Simulation summary

As measured, bulk CdF2 (Fm-3m) has a smallest direct gap of 8.7 eV. We ran r²SCAN+SOC on the (110) facet of tetragonal cadmium fluoride (CdF2) in P42/mnm (10.8 Å film) and found that its computed smallest direct gap is 3.100 eV.
When trigonal titanium vanadium aluminum carbide (Ti3VAl2C2) in P-3m1 is calculated with PET-MAD-S 1.6 (machine-learned potential), the elastic constant C44 is 126.1 GPa and the Poisson's ratio (Hill average) is 0.165.
When the (110) surface of Ag4Sn in I4/m (9.2 Å film) is calculated with HISS, the computed band gap is 0.00 eV.
We ran r²SCAN+D4 on hexagonal Mg3BN3 in P63/m and found that its computed band gap is 2.66 eV.
When substitutional vanadium on the Ru site in B2 RuAl (1 in 16) is calculated with PBEsol, the density of states within about 0.4 eV of the Fermi level is 0.664 states/eV per atom.
When orthorhombic Y2S2Se in Immm is calculated with HSE06+SOC, the computed widest gap near the Fermi level is 2.810 eV and the computed gap between filled and empty levels is 2.810 eV.
When the (11-20) surface of TiVMo2N4 in P-6m2 (4.2 Å film) is calculated with PET-OMat-S (machine-learned potential), the surface energy is 2.35 J/m2.
When a neutral Ge monovacancy (V(Ge)) (site 2 of 5) in orthorhombic tin germanide (SnGe11) in C222 (24-atom cell) is calculated with GFN1-xTB (tight binding), the density of states within about 0.4 eV of the Fermi level is 0.333 states/eV per atom.
We ran vdW-DF3-opt1 on cubic lithium palladium antimonide (Li2PdSb) in F-43m and found that its density of states within about 0.4 eV of the Fermi level is 0.315 states/eV per atom.
When the (100) surface of Ag3AsS4 in Pmn21 (15.5 Å film) is calculated with HSE06, the computed smallest direct gap is 2.170 eV.
We ran LDA on the (010) surface of MgAg5Ga6 in C2/m (13.2 Å film) and found that its computed band gap is 0.00 eV.
When rhombohedral NaSr3PbB3N6 in R-3m is calculated with PBEsol, the volume is 15.0 Å³/atom.
When a neutral O interstitial in Sr2Cu in C2/m (36-atom cell) is calculated with r2SCAN, the largest shift of a host atom is 0.302 Å.
We ran r2SCAN on the monoclinic Pd-Ag-Zn compound Pd8AgZn2(100) surface in C2/m (6.5 Å film) (remark: doubtful: the average over energy may be far from the value at the Fermi level itself, and can even change the other way) and found that its density of states within about 0.2 eV of the Fermi level is 0.784 states/eV per atom.
When substitutional Cu on the Ni site (Cu(Ni)) (site 2 of 3) in orthorhombic Ni-Al compound Ni5Al in Cmmm (1 in 30) is calculated with HSE06 (remark: doubtful: the cells may be in different spin or electronic states, so their differences needn't come from the stated change), the density of states within about 0.4 eV of the Fermi level is 0.271 states/eV per atom, the spin polarisation near the Fermi level is -13.92 %, the net spin moment of the cell is 17.59 μB and the largest spin moment on one atom is 0.876 μB.
We ran PBEsol on Y2ScIn2 in P4/mbm and found that its computed band gap is 0.00 eV.
We ran HSE06 on the (11-20) facet of rhombohedral sodium mercury fluoride (NaHgF3) in R3c (11.7 Å film) and found that its electron affinity is 4.56 eV.
We ran PBEsol on monoclinic Mn-Fe-Al compound MnFe2Al3 in P2/m and found that its density is 5.774 g/cm³, its mean distance to the nearest neighbour is 2.461 Å and its mean distance from Mn to its 14 nearest neighbours is 2.663 Å.
When a (110) film of CoPt2Cu (about 8 Å thick, with Rh for the outermost Co) is calculated with HSE06, the magnetic moment is 0.60 μB/atom.
When a (100)-oriented film of Sc-Ag-Ga compound ScAgGa (about 9 Å thick ({11-20} on the underlying hexagonal axes), with Au for the outermost Ag) is calculated with HSE06, the computed band gap is 0.00 eV.
We ran r2SCAN on a (110)-oriented film of La-Ag-Zn compound La5AgZn4 (about 8 Å thick, with Li for the outermost Ag) and found that its work function is 3.12 eV.
We ran PET-OMat-S (machine-learned potential) on monoclinic strontium platinum indium antimonide (SrPt2InSb) in P21/m and found that its bulk modulus is 82 GPa.
We ran HSE06 on neutral antisite As on the Sb sublattice (As(Sb)) (next to 1 Al and 3 Ga) in orthorhombic Ga5Al2As3Sb4 in Imm2 (28-atom cell, from the pure elements) (remark: doubtful: it includes the strain energy of another functional's geometry) and found that its formation energy is -0.48 eV.
We ran PBEsol on the tetragonal Mn-Co-Ga compound MnCo5Ga4(110) surface in P4/mmm (6.0 Å film) and found that its work function is 4.92 eV.
We ran r2SCAN on trigonal Si4GeSn3 in P3m1 and found that its lattice constant a is 4.166 Å and its lattice constant c is 13.67 Å.
We ran r²SCAN+SOC on the (10-10) facet of trigonal strontium silver copper antimonide (SrAgCu2Sb2) in P-3m1 (3.8 Å film) (remark: doubtful: it includes the strain energy of another functional's geometry) and found that its surface energy is 0.81 J/m2.
We ran r2SCAN on the (101) surface of Zr4CuGa in P4/mcc (4.1 Å film) and found that its work function is 3.59 eV.
When substitutional N on the O site (N(O)) (3-fold site) in rhombohedral barium vanadium oxide (BaV3O8) in R-3 (1 in 24) is calculated with AM05 (remark: doubtful: it includes the strain energy of another functional's geometry), the substitution energy is 2.95 eV.
We ran HSE06+D3 on a sheet of Sb2AsSe2 in C2/m (2 layers) and found that its mean distance to the nearest neighbour is 2.544 Å, its height between the outermost atoms is 8.272 Å and its mean spacing of the layers is 5.511 Å.
When Al substituting for Si in Pt3Si in C2/m (1 in 8) is calculated with HSE06, the substitution energy is -0.62 eV.
When substitutional Se on the Cl site (Se(Cl)) (site 2 of 2) in triclinic InClBr2 in P1 (1 in 8) is calculated with HSE06+D3(BJ) (remark: doubtful: it includes the strain energy of another functional's geometry), the substitution energy is 2.34 eV.
We ran vdW-DF on neutral O at an interstitial site (O(i)) in cubic hafnium sulfide (HfS2) in Fd-3m (24-atom cell, S-rich) (remark: doubtful: it includes the strain energy of another functional's geometry) and found that its formation energy is -0.88 eV.